Computed values

Cu4Mg4AsP3 [P-43m]; MACE-MPA-0 (machine-learned potential); atomic volume 16.7 Å3/atom
ZrVSi2 [Pmn21]; LDA; atomic volume 14.8 Å3/atom
B₂NP [P6̄m2]; SevenNet-l3i5+D3(BJ) (machine-learned potential) (remark: doubtful: it relaxed to a cell whose proportions differ from the given one's by over 8%); atomic volume 11.4 Å3/atom
ordered W₀.₅Mo₀.₅ [Cmmm], -1.2% biaxial strain in the (001) plane; EAM (force field); atomic volume 15.6 Å3/atom
Cu₃ZnS₄ [P3m1]; MACE-MPA-0 (machine-learned potential); atomic volume 18.6 Å3/atom
karelianite (vanadium trioxide), +3% uniaxial strain along [0001]; PBE; atomic volume 10.3 Å3/atom; vs measured: unstrained V2O3 (R-3c): volume 9.88 Å³/atom (diffraction)
Sr₃HfTi₂O₉ [P4/mmm]; PBE+U; atomic volume 13.1 Å3/atom
Al₃Ga₃N₄As₂ [Amm2], at 20 GPa; PBEsol; atomic volume 12.6 Å3/atom
Sr₂CrMoO₈ [I4̄m2]; MACE-MPA-0 (machine-learned potential); atomic volume 16.9 Å3/atom
WSSe [P3̄m1]; r²SCAN+rVV10; atomic volume 19.7 Å3/atom
IrPt₃Si₄ [Pm], -1.2% biaxial strain in the (010) plane; r2SCAN; atomic volume 14.7 Å3/atom
TaVN₂ [Imm2]; r2SCAN; atomic volume 9.8 Å3/atom